Computed values

trigonal WSSe [No. 164]; PET-MAD-S 1.6+D3(BJ) (machine-learned potential); lowest optical phonon at the zone centre (negative if imaginary) 17.49 cm⁻¹
Hf2SiO [R-3m]; TPSS (remark: doubtful); density of states within about 0.2 eV of the Fermi level 0.236 states/eV per atom
trigonal GeTiO4 [No. 149], (0001) plane strained biaxially by +1%; PBEsol (remark: doubtful); hole mass (harmonic mean over directions) 2.451 m_e
rhombohedral Nb3Ru2N5 [No. 166], at 12 GPa; PBE; lattice constant a 3.182 Å; lattice constant c 34.24 Å; density 9.139 g/cm³; mean distance to the nearest neighbour 2.133 Å; shortest distance from N to its first shell of neighbours 2.078 Å; longest distance from N to its first shell of neighbours 2.227 Å
Al4P3As [Cm], +2.4% biaxial strain in the (001) plane; PBE; energy relative to the unstrained cell 10.54 meV/atom; mean in-plane stress, positive in tension 3.240 GPa
orthorhombic ordered Ga0.75Al0.25As [No. 25], +3% strain applied along the [100] axis; PBE; energy relative to the unstrained cell 6.316 meV/atom; uniaxial stress, positive in tension 2.829 GPa
Mg3NiGa9Si5 [P-62m]; PBE; largest spin moment on one atom 0.000 μB
ZnGeN2 [R3m], +0.8% biaxial strain in the (0001) plane; LDA; lattice constant a 3.182 Å; lattice constant c 15.53 Å; density 6.071 g/cm³; mean distance to the nearest neighbour 1.865 Å; shortest distance from Ge to its first shell of neighbours 1.773 Å; longest distance from Ge to its first shell of neighbours 1.965 Å
β-PbF2; PET-OMat-S (machine-learned potential); volume 18 Å³ per atom; vs experiment: volume = 17.46 Å³/atom (diffraction)
ZnMnPCl, atomically thin sheet; r²SCAN (remark: not the ground state); largest spin moment on one atom 4.397 μB
NbSe2, atomically thin sheet; PBE; density of states within about 0.2 eV of the Fermi level 0.701 states/eV per atom
tetragonal NbP [No. 109]; PBE; shear modulus (Hill average) 104.4 GPa; Young's modulus (Hill average) 264.4 GPa; elastic constant C11 324.5 GPa; elastic constant C12 154.9 GPa; elastic constant C13 126.2 GPa; elastic constant C33 257.4 GPa; vs experiment: C11 = 350 GPa (tetragonal non-centrosymmetric, single crystal, 77 K, ultrasound pulse-echo), C33 = 280 GPa (tetragonal, 1.8 K, ultrasound pulse-echo with density)
Sc2AlN3 [I4/mmm], +1% uniaxial strain along [110]; r²SCAN; lowest optical phonon at the zone centre (negative if imaginary) -112.0 cm⁻¹
tetragonal Al7Ni [No. 139], +3.6% (001) biaxial strain, out-of-plane dimension fixed; PBEsol (remark: doubtful); energy relative to the unstrained cell 27.98 meV/atom
rhombohedral PbLi8O6 [No. 148], -0.8% strain applied along the [0001] axis; PBE; electron effective mass 0.70 electron masses
tetragonal Ru2ZrN3 [No. 139]; PBEsol; density of states within about 0.2 eV of the Fermi level 0.605 states/eV per atom; spin polarisation near the Fermi level 1.23 %; largest spin moment on one atom 0.507 μB
rhombohedral TiSiCSn [No. 160]; PBE (remark: doubtful: it includes the strain energy of another functional's geometry); formation energy 0.3 eV per atom
tetragonal HgScC2 [No. 129]; PET-OMat-S (machine-learned potential); formation energy 0.3 eV per atom
rhombohedral GaScO3 [No. 161], (0001) plane strained biaxially by -2%; r²SCAN; theoretical smallest direct gap 4.346 eV
orthorhombic CdPbSSe [No. 25]; LDA; theoretical band gap 0.7 eV
cubic TiSe2 [No. 205], at 2 GPa; GFN1-xTB (tight binding); volume 19 Å³ per atom; vs experiment: TiSe2 (P-3m1) at ambient pressure: volume = 21.80 Å³/atom (diffraction)
CrZn13 [C2/m]; PBEsol; density 7.535 g/cm³; mean distance to the nearest neighbour 2.542 Å; lattice constant a 10.46 Å; lattice constant b 7.587 Å; lattice constant c 5.103 Å; β of the conventional cell 101.0 °
cubic TaBiBa2S6 [No. 225], at 8 GPa; PBEsol; theoretical smallest direct gap 0.971 eV
Zn4SSe2Te [Pmm2]; vdW-DF-cx; electron effective mass 0.11 electron masses
hexagonal Ru6ZrGe3Si3 [No. 187]; PW91; theoretical band gap 0.0 eV
tetragonal SnZrBa2O6 [No. 123]; SevenNet-0 (machine-learned potential); bulk modulus 145 GPa
MgCdSe2 [Pmn21]; rSCAN (remark: doubtful: it includes the strain energy of another functional's geometry); energy relative to the I-42d order 0.817 meV/atom
monoclinic InYPb2Te5 [No. 4]; PBE; theoretical smallest direct gap 1.153 eV
ZrSe2, atomically thin sheet; PBE; ionization energy 5.7 eV
monoclinic Pb3Sn2Si3 [No. 6], (001) plane strained biaxially by -0.8%; PBE; density of states within about 0.2 eV of the Fermi level 0.414 states/eV per atom; mean in-plane stress, positive in tension -0.395 GPa
HfSe2, atomically thin sheet, using the HfS2 cell parameters; HSE03; theoretical band gap 0.6 eV
trigonal ordered ZnS0.75Se0.25 [No. 156], -1% strain applied along the [11-20] axis; Stillinger-Weber (force field); energy relative to the unstrained cell 0.496 meV/atom; uniaxial stress, positive in tension -0.771 GPa